DFT results

SOGGA11 gives tetragonal MgHfZn in P4/nmm a calculated bandgap of 0.00 eV.
When BaCu2Se2 (Pnma) is measured, the band gap is 1.8 eV (powder, 295 K, diffuse reflectance). GW (G0W0@HSE06) predicts that trigonal BaCu₂Se₂ in P3̄m1 has a calculated bandgap of 1.51 eV.
HSE06 gives Ga2AlP2Sb in Cm a calculated bandgap of 1.48 eV.
r2SCAN predicts that monoclinic CaTlSbBr₂Cl₄ in C2 (+3% uniaxial deformation along [001], cell otherwise fixed) has a calculated bandgap of 3.25 eV.
LDA gives rhombohedral Ca₂PI in R3̄m a calculated bandgap of 1.32 eV.
HSE06 predicts that orthorhombic GeB in Iba2 (lattice fixed to that of GeC) has a calculated bandgap of 0.00 eV.
As measured, GeSe (orthorhombic, Pnma) has a band gap of 1.16 eV. HSE06 predicts that tetragonal germanium(II) selenide in I4/m has a calculated bandgap of 1.54 eV.
GLLB-SC gives monoclinic Y₃BiS₄Se₂ in Pm a calculated bandgap of 3.32 eV.
B3LYP predicts that tetragonal RbCl₂F in P4/mmm (+1% uniaxial deformation along [100], cell otherwise fixed) has a calculated bandgap of 4.19 eV.
DD-RSH-CAM predicts that Li2GaBS4 in I-4 has a calculated bandgap of 4.69 eV.
HSEsol+SOC gives Au3Ag2Sn in R32 a calculated bandgap of 0.00 eV.
r2SCAN predicts that hexagonal HfZr₂B₆ in P6/mmm has a calculated bandgap of 0.00 eV.
OFR2 gives tetragonal SrCuSn₃ in I4mm a calculated bandgap of 0.00 eV.
HISS gives orthorhombic Ir₂NiCoAl₄ in Cmmm a calculated bandgap of 0.00 eV.
DSH gives scheelite-type barium tungsten oxide ((001) in-plane biaxial strain of -3%, no out-of-plane cell relaxation) a calculated bandgap of 8.04 eV.
TASK gives orthorhombic ordered Hg₀.₆Zn₀.₄Te in Imm2 a calculated bandgap of 0.75 eV.